DFT results

Crystal & Symmetry & Case & Method & Remark & Result & lab value \\
\hline
SmScO3 & Pnma & - & LAK & - & heat of formation -3.81 eV/atom & - \\
pentasilver orthoperiodate & R-3c, no. 167 & - & PBE+D3 & - & V/N 13.7 Å³ per atom & volume = 13.63 Å³/atom (diffraction) \\
beryl (Be3Al2Si6O18) & - & - & SCAN & - & C33 293 GPa; C44 68.3 GPa; C66 89.9 GPa & C33 = 277.6 GPa (beryl, single crystal, 298 K), C44 = 65.3 GPa (beryl, single crystal, 298 K), C66 = 91 GPa (beryl, single crystal, adiabatic) \\
magnesium ferrite & Imma, no. 74 & - & HSEsol & - & V/N 10.2 Å³ per atom & MgFe2O4 (P4122): volume = 9.98 Å³/atom (diffraction) \\
FeGe2 & I4/mcm & - & vdW-DF2 & in its own antiferromagnetic order & net spin moment 0.00 μB per atom & - \\
Cs2W3O9(TeO3) & P6_3, no. 173 & - & r2SCAN+D3 & of the electrons alone, at long wavelengths & optical index n 2.04; optical birefringence 0.152 & - \\
MgB4 & Pnma & - & vdW-DF-cx & - & V/N 8.9 Å³ per atom & volume = 9.04 Å³/atom (diffraction) \\
dimagnesium silicide & Fm-3m, no. 225 & - & r2SCAN & - & heat of formation -0.20 eV/atom & formation enthalpy = -63.59 kJ/mol (cubic) \\
lanthanum gold germanide LaAu2Ge2 & I4/mmm, no. 139 & - & BLYP & - & V/N 23.2 Å³ per atom & - \\
potassium vanadium oxide KV4O10 & Cmcm, no. 63 & - & RPBE & it relaxed far from the starting structure; without LO-TO splitting & maximum zone-center phonon frequency (no LO-TO splitting) 1033 1/cm & - \\
Pd2ZrGa & Fm-3m & on the r2SCAN structure & RPA & - & cohesion energy 4.73 eV/atom & - \\
stannite-type copper zinc tin selenide & - & - & r2SCAN+rVV10 & - & unit cell dimension a 5.662 Å; lattice constant c 11.362 Å & a = 5.692 Å (polycrystal, powder X-ray diffraction) \\
Pd3P2S8 & P-3m1 & - & vdW-DF3-opt2 & - & V/N 22.7 Å³ per atom & volume = 22.54 Å³/atom (diffraction) \\
RuO2 & Pa-3 & - & LAK & - & K0 258 GPa & bulk modulus = 399 GPa (cubic Pa-3) \\
Ag2In2GeSe6 & Cc, no. 9 & - & PBE & - & unit cell dimension a 13.026 Å; b-axis lattice constant 7.679 Å; lattice constant c 12.961 Å; angle between the a and c axes 109.38 degrees & a = 12.692, b = 7.492, c = 12.644 Å (on the paper's own axes) \\
Cs2ZnGe3S8 & P2_1/c, no. 14 & - & optB86b-vdW & it relaxed far from the starting structure & unit cell dimension a 7.263 Å; b-axis lattice constant 17.014 Å; lattice constant c 14.928 Å; angle between the a and c axes 124.91 degrees & - \\
rubidium tetrachlorocuprate(II) & Cmce, no. 64 & - & HSEsol & - & computed Eg^dir 3.16 eV & - \\
wakefieldite (yttrium vanadate) & - & - & HSEsol & the highest of several in any direction & zone-centre longitudinal optic mode frequency 1007 1/cm & - \\
α-stannous selenide & Pnma, no. 62 & - & r2SCAN+D3 & of the electrons alone, at long wavelengths & optical index n 3.85; optical birefringence 0.251 & refractive index = 3.9 (orthorhombic distorted rock salt, 300 K) \\
NbPt3 intermetallic & P2_1/m, no. 11 & - & AM05 & - & unit cell dimension a 4.860 Å; b-axis lattice constant 5.527 Å; lattice constant c 9.261 Å; angle between the a and c axes 100.68 degrees & b = 5.537 Å (on the paper's own axes) \\
trigonal dilithium hexafluorozirconate & - & - & RPBE & - & heat of formation -3.33 eV/atom & - \\
CdCl2-type manganous chloride & - & - & HSEsol & - & computed bandgap 5.04 eV & - \\
barium yttrium gallium telluride Ba2YGaTe5 & Cmc2_1, no. 36 & - & optB86b-vdW & - & V/N 35.0 Å³ per atom & volume = 34.73 Å³/atom (153 K, diffraction) \\
CaCuP2O7 & P2_1/c, no. 14 & - & r2SCANh & in its own antiferromagnetic order & net spin moment 0.00 μB per atom & - \\